Simulation summary

| Compound | Symmetry | Case | Theory | Remark | Calculated band gap [eV] | measured |
|---|---|---|---|---|---|---|
| Ti2Mg | P63/mmc | - | PBE | - | 0.00 | - |
| CaAl2Si2-type BaCd$_2$As$_2$ | - | - | HSE06@PBE | - | 0.95 | band gap 0.73 eV (powder, photoluminescence) |
| rhombohedral tetraaluminium tricarbide | #166 | - | HSE06 | - | 2.19 | band gap 2.0 eV (approximate value) |
| ε-Ti2N | P42/mnm | +1.6% uniaxial strain along [110] | PBE | - | 0.00 | - |
| ordered Sc$_{0.5}$Al$_{0.5}$N | #123 | uniaxially strained by +2.4% along [110] | mBJ | - | 1.67 | - |
| rock-salt MgS | Fm-3m | - | HSE06@PBE | - | 3.88 | - |
| Na3As-type trilithium phosphide | - | - | GW (G0W0 from PBE) | - | 1.46 | - |
| KLi$_2$Sb | #225 | - | GW (G0W0 from PBE) | - | 2.28 | - |
| germanium(II) sulfide | #160 | - | HSE06@PBE | doubtful: the step to a band edge, which was taken from another method's bands, may not hold here | 0.19 | GeS (orthorhombic layered alpha-GeS, Pnma): band gap 1.69 eV (0 K, optical absorption) |
| YScGa$_2$N$_4$ | #99 | in the YScIn$_2$N$_4$ lattice | GW (G0W0 from PBE) | - | 0.53 | - |
| antifluorite disodium telluride | - | P = 2 GPa | PBEsol | - | 2.23 | - |
| wurtzite ZnTe | P63mc | at 1.5 GPa | LDA | - | 1.51 | ZnTe (P63mc): band gap 2.3 eV (nanostructure, micro-photoluminescence of single nanowires at room temperature) |
| gallium monophosphide | - | P = 8 GPa | GW (G0W0 from PBE) | - | 2.04 | GaP (F-43m) at ambient pressure: band gap 2.24 eV (300 K) |
| ordered In$_{0.5}$Al$_{0.5}$N | #156 | (0001) plane strained biaxially by -1.6% | HSE06@PBE | - | 1.98 | In0.5Al0.5N (alloy, wurtzite, P63mc): optical gap 2.56 eV (film, sputtered on sapphire, degenerate n-type 10^20-10^21 cm-3, Burstein-Moss shifted) |
| HfSiC$_2$ | #160 | - | rev-vdW-DF2 | - | 1.27 | - |
| Ga$_2$AlP$_2$Sb | #8 | - | GW (G0W0 from PBE) | - | 1.48 | - |
| ordered Na$_{0.75}$Li$_{0.25}$Cl | #221 | - | PBEsol | - | 5.23 | - |
| WC-type NbN | P-6m2 | +2% uniaxial strain along [11-20], other dimensions held | PBEsol | - | 0.00 | unstrained NbN (δ, cubic, Fm-3m): band gap 0 eV (a metal, no gap) |
| cadmium(II) telluride | - | - | PBEsol0 | - | 2.00 | band gap 1.44 eV (β, 300 K) |
| beta-cristobalite silicon(IV) oxide | #122 | (001) plane strained biaxially by -1% | HSE06@PBE | - | 7.68 | unstrained SiO2 (phase not stated): band gap 9.0 eV (300 K) |
| strontium monosulfide | #225 | in the CaS lattice | HSE06@PBE | - | 3.00 | unstrained SrS (rock salt, Fm-3m): band gap 4.3 eV (indirect) |
| LiCdPS$_4$ | #82 | in the LiZnPS$_4$ lattice | PBE0 | - | 4.57 | - |
| potassium metatantalate | #221 | P = 4 GPa | PBEsol | - | 2.12 | KTaO3 (Pm-3m) at ambient pressure: band gap 3.6 eV (powder, diffuse reflectance absorption spectroscopy) |
| Li$_8$Se$_3$O | #221 | - | LAK | - | 3.35 | - |